DFT results

Zr5SSe9 (P3m1), at 1.5 GPa
functional: HISS
theoretical band gap: 1.12 eV

AgGaS2 (R-3m), applied [11-20]–[1-100] shear of +1.5%
functional: HISS
theoretical band gap: 2.06 eV
measured: unstrained AgGaS2 (chalcopyrite, I-42d): band gap = 2.68 eV

TaRhCo2 (P4/mmm), (100) biaxial strain, ε_∥ = -3%, ε_⊥ = 0
functional: LDA
theoretical band gap: 0.00 eV

C4H15B11Br6Sn (P-1)
functional: DD-RSH-CAM
theoretical band gap: 6.56 eV

V2Ta2Mo3 (C2/m), on the lattice of V2W2Mo3
functional: LDA (VWN)
theoretical band gap: 0.00 eV

AgCu5Sn2 (Pmm2)
functional: HSE12s
theoretical band gap: 0.00 eV

TiRuNi2Ge2 (P4mm)
functional: HSE
theoretical band gap: 0.00 eV

MnO (R-3m), -3.6% biaxial strain parallel to (0001)
functional: HSE
theoretical band gap: 3.29 eV
measured: unstrained MnO (Fm-3m): band gap = 3.9 eV